Calculations on Cu₄Cd₂HfSnS₈ in Amm2 (-1.6% axial strain in the [100] direction) with hybrid DFT (HSE06) yield a calculated band gap of 1.76 eV.
Calculations on W₄AlGeC₂ in P6̄m2 with hybrid DFT (HSE06) yield a calculated band gap of 0.00 eV.
Calculations on RbKOsO₂F₄ in Cm with hybrid DFT (HSE06) yield a calculated band gap of 3.22 eV.
With GW (G0W0 from r²SCAN), we obtain for Ba₃ZrTi₂O₉ in Amm2 (-1% equibiaxial strain in (001)) a calculated band gap of 3.68 eV.
With hybrid DFT (HSE06), we obtain for Pt4NiCd in P4/mmm a calculated band gap of 0.00 eV.
Calculations on BeTiIrGa in F4̄3m with hybrid DFT (HSE06) yield a calculated band gap of 1.17 eV.
Calculations on LaCN₂Cl in P2₁/m (-3.6% equibiaxial strain in (001)) with DFT-LDA yield a calculated band gap of 3.20 eV.
With AM05, we obtain for In₃Ga₂BSb₆ in P3m1 (-1% equibiaxial strain in (112̄0)) a calculated band gap of 0.00 eV.
With hybrid DFT (HSE06), we obtain for D03-ordered Fe₃Al (+1.5% uniaxial deformation along [110], cell otherwise fixed) a calculated band gap of 0.00 eV. In the lab, unstrained Fe3Al (Fm-3m) shows a band gap of 0 eV (metallic, no gap).
With DFT (r2SCAN), we obtain for Ca₄Sn₂S₃O₅ in Pm (+0.5% equibiaxial strain in (001)) a calculated band gap of 1.22 eV.
With LAK, we obtain for Ca2CdO2I2 in C2/m a calculated band gap of 3.25 eV.
Calculations on In₂BiTe in R3̄m with HSEsol yield a calculated band gap of 0.00 eV.
Calculations on CrPd in P4/mmm with PBEsol+DMFT yield a calculated band gap of 0.00 eV.
Calculations on kesterite-type Cu₂ZnSnS₄ (+1.6% equibiaxial strain in (110)) with DFT (r2SCAN) yield a calculated band gap of 0.45 eV.
With vdW-DF-cx, we obtain for GaBiTe in Pnma a calculated band gap of 0.39 eV.
With hybrid DFT (HSE06), we obtain for ordered Mg₀.₂₅Zn₀.₇₅Se in P4̄3m (lattice parameters set to MgZn₃Po₄ values) a calculated band gap of 1.27 eV.
Calculations on V₂MoFe in Fm3̄m with OFR2 yield a calculated band gap of 0.00 eV.
Calculations on ZnSnBi₂ in Pmmn (-1% axial strain in the [001] direction) with DFT (PBEsol) yield a calculated band gap of 0.00 eV.
With PBEsol+DMFT, we obtain for MnFeSi₂ in P2₁ a calculated band gap of 0.00 eV.
With DFT (r2SCAN), we obtain for Pt₂Cu₇ in P3̄1m a calculated band gap of 0.00 eV.
With DFT (PBEsol), we obtain for W₂Mo₂CrN₅ in P3m1 (P3m1 ordering, 9% unlike pairs) a calculated band gap of 0.00 eV.
Calculations on AgZrNO in P4/mmm (external pressure of 10 GPa) with DFT (r2SCAN) yield a calculated band gap of 0.00 eV.
Calculations on Ba₂LaRuO₆ in R3̄ (-0.8% axial strain in the [11̄00] direction) with hybrid DFT (HSE06) (remark: doubtful: the cells may differ in a second way, such as a distortion that only some of them made, so their differences needn't come from the stated change) yield a calculated band gap of 2.21 eV.
Calculations on MnSTe in F4̄3m with hybrid DFT (HSE06) yield a calculated band gap of 0.36 eV.
With HSE06@PBE, we obtain for B₆Bi in R3̄m a calculated band gap of 1.48 eV.
With OFR2, we obtain for TiZrCr in Imma a calculated band gap of 0.00 eV.
Calculations on Cu₂Se₃ in Cmcm (+1.6% equibiaxial strain in (010)) with rev-vdW-DF2 yield a calculated band gap of 0.00 eV.
With hybrid DFT (HSE06), we obtain for Nb₄InAlC₂ in P6̄m2 a calculated band gap of 0.00 eV.
Calculations on delafossite LaCuO2 in R-3m (-1.5% biaxial strain in the (11-20) plane) with DFT (PBEsol) yield a calculated band gap of 2.23 eV.
With HSE03, we obtain for Co₆HfZrTiSi₆ in Fmm2 a calculated band gap of 0.00 eV.
With hybrid DFT (HSE06), we obtain for HoNi₃B₂ in P6/mmm (remark: not the ground state) a calculated band gap of 0.00 eV.
With DD-PBE0, we obtain for cubic K₂TeBr₆ (-1% axial strain in the [001] direction) a calculated band gap of 3.38 eV. Experimentally, unstrained K2TeBr6 (P21/c) has an optical gap of 2.17 eV (optical).